Simulation summary

We ran DFT (LDA) on hexagonal InB3N4 (space group P-6m2) (remark: doubtful: it includes the strain energy of another functional's geometry) and found that its ΔE_f is 0.41 eV per atom.

We ran PW91+SOC on a freestanding sheet of FeSe (ε_biax = +1.5% in plane) (remark: doubtful) and found that its work function φ is 4.48 eV.

When Sc3InN4 (space group P21/m) (+1.5% uniaxial strain along [100], other dimensions held) is calculated with SCAN, the effective mass of electrons is 0.45 mₑ.

When Te (space group Pm-3m) is calculated with PBE+D3(BJ), the electronic DOS in a window of about ±0.4 eV centered on the Fermi energy is 0.561 states/eV per atom and the energy relative to the P3121 phase is 26.44 meV per atom.

Experiment gives Ge0.75Sn0.25Te (alloy, R3m) a longitudinal speed of sound of 3 km/s (resonant ultrasound spectroscopy) and a transverse speed of sound of 1.6 km/s (resonant ultrasound spectroscopy). Experiment gives SnGe3Te4 (alloy, R3m) a Poisson's ratio of 0.29 (resonant ultrasound spectroscopy at room temperature). We ran DFT-PBE on SnGe3Te4 (space group R-3m) and found that its elastic stiffness coefficient c13 is 29.91 GPa, its elastic stiffness coefficient c33 is 78.56 GPa, its elastic stiffness coefficient c44 is 52.80 GPa, its ν_VRH is 0.182, its longitudinal wave velocity of the polycrystalline aggregate is 3.966 km/s and its speed of sound (shear waves, polycrystal) is 2.471 km/s.

We ran DFT-r2SCAN on orthorhombic TiVSi2 (space group Pmm2) and found that its unit-cell edge length a is 3.440 Å, its unit-cell parameter b is 7.477 Å, its lattice constant c is 8.469 Å, its ρ is 4.726 g/cc, its mean nearest-neighbour (NN) spacing is 2.527 Å and its shortest V nearest-neighbour distance is 2.496 Å.

As measured, unstrained NbAs (I41md) has a volume of 17.39 Å³/atom (diffraction). When tetragonal NbAs (space group I41md) (+2.4% [001] uniaxial strain) is calculated with TPSS, the volume is 17.9 Å³ per atom.

When orthorhombic HfFeH2 (space group Cmmm) is calculated with DFT (LDA) (remark: doubtful), the calculated E_gap is 0.00 eV.

We ran DFT-PBE on rhombohedral MnMgSe2 (space group R3m) (remark: not the ground state) and found that its volume is 26.3 Å³ per atom.

We ran DFT-PBE on rhombohedral ordered CdS0.5Se0.5 (space group R-3m) (lattice parameters set to Sn2SSe values) (remark: doubtful) and found that its electronic DOS in a window of about ±0.2 eV centered on the Fermi energy is 0.131 states/eV per atom.

When orthorhombic PAsO4 (space group Pnma) (ε_biax = -2% in the (100) plane) is calculated with DFT (LDA), the directionally averaged hole effective mass (harmonic mean) is 2.225 mₑ, the elastic strain energy is 4.745 meV per atom and the ⟨σ_∥⟩ (tension positive) is -3.328 GPa.

We ran DFT-PBEsol on a freestanding sheet of MoS2 (uniaxially strained by +0.75% along a shortest lattice vector) and found that its E_vac − E_CBM is 4.22 eV.

We ran DFT-HSE06 on trigonal BiGe2SbTe5 (space group P3m1) and found that its calculated smallest direct gap is 0.706 eV.

Experimentally, unstrained TiO2 (P42/mnm) has a volume of 10.39 Å³/atom (300 K, diffraction). When rutile (TiO2) (ε_biax = +1.5% in the (100) plane) is calculated with rigid-ion Morse (force field), the volume is 10.6 Å³ per atom.

When a freestanding sheet of Zr2TaNbS4Se4 is calculated with rev-vdW-DF2 (remark: doubtful), the work function φ is 5.50 eV.

We ran DFT-PBE on orthorhombic TaCrP (space group Pnma) and found that its largest on-site spin moment is 1.330 Bohr magnetons.